[PET-OMAD-S (machine-learned potential)] ordered Sn0.3Si0.7 [R3m, rhombohedral], ε_biax = -3% in the (0001) plane: volume = 23.0 Å³/atom
[GGA-PBE] Sc2O3 [R-3c, rhombohedral]: volume = 11.9 Å³/atom; vs experimental value: Sc2O3 (Ia-3): volume = 11.89 Å³/atom (296 K, diffraction)
[GGA-PBE] ordered Sc0.25Ga0.25Al0.5N [Pm, monoclinic], ε_biax = -1.6% in the (001) plane: volume = 11.7 Å³/atom
[PET-OMat-S (machine-learned potential)] NbW2CN2 [P3m1], at 2 GPa: volume = 12.7 Å³/atom